Simulation summary

MnTa2O6 [Pbcn] by r²SCAN+U => mean atomic volume 11.8 Å^3/atom; vs observed: volume 11.71 Å³/atom (diffraction)
Ruddlesden-Popper K3Ni2F7 by r²SCAN+U => mean atomic volume 14.1 Å^3/atom